## monoclinic Sb₂SeTe₂ (space group P2/m, #10)
PET-OMAD-S+D3(BJ) (machine-learned potential) results
remark: without LO-TO splitting
highest optical phonon frequency at Γ: 175 cm⁻¹
lab value: Sb2SeTe2 (rhombohedral tetradymite-type, R-3m): highest zone-centre phonon = 168 cm⁻¹ (300 K, polarised micro-Raman)